DFT results

Calculations on cubic Nb3Sb2Se5 in #217 with HSE06 hybrid DFT yield a volume of 20.2 Å³/atom.
Calculations on Ge2ON2 in Cmc21 with r2SCAN+rVV10 yield a volume of 13.6 Å³/atom. As measured, Ge2ON2 (Cmc21) has a volume of 13.68 Å³/atom (diffraction).
Calculations on monoclinic ZnNbOCl4 in #8 with r2SCAN+rVV10 yield a volume of 21.6 Å³/atom.
With r2SCAN meta-GGA, we obtain for tetragonal Li4PdCd3 in #139 a volume of 16.3 Å³/atom.
Calculations on BiCrF6 in R-3 with r2SCAN+U yield a volume of 11.3 Å³/atom.
Calculations on monoclinic PdBr2 in #12 with r2SCAN+rVV10 yield a volume of 26.8 Å³/atom. When PdBr2 (C2/c) is measured, the volume is 27.39 Å³/atom (diffraction).
With r2SCAN meta-GGA, we obtain for tetragonal CsHg4P3 in #123 a volume of 26.8 Å³/atom.
With DFT (PBEsol), we obtain for orthorhombic CsIn2SnGe3Te2 in #38 a volume of 32.4 Å³/atom.
Calculations on orthorhombic CaAc2Te7 in #65 with r2SCAN+rVV10 yield a volume of 34.2 Å³/atom.
With r2SCAN+rVV10, we obtain for monoclinic LiAl(CN2)2 in #12 a volume of 9.6 Å³/atom.
Calculations on tetragonal BiInSe2 in #123 with r2SCAN+rVV10 yield a volume of 26.9 Å³/atom.
Calculations on TiBeB in Imma with r2SCAN meta-GGA yield a volume of 9.9 Å³/atom.
With r2SCAN meta-GGA, we obtain for NaAlH4 in P-6 a volume of 13.6 Å³/atom. Experimentally, NaAlH4 (I41/a) has a volume of 11.92 Å³/atom (diffraction).
Calculations on LaCoBN in P4/nmm with r2SCAN meta-GGA yield a volume of 12.8 Å³/atom.
Calculations on tetragonal BaCd2Ge2 in #139 with r2SCAN+rVV10 yield a volume of 24.6 Å³/atom. Experiment gives BaCd2Ge2 (I4/mmm) a volume of 25.03 Å³/atom (298 K, diffraction).
With r2SCAN meta-GGA, we obtain for ScOF in Pca21 a volume of 11.2 Å³/atom. In experiments on ScOF (P21/c), the volume is 11.46 Å³/atom (diffraction).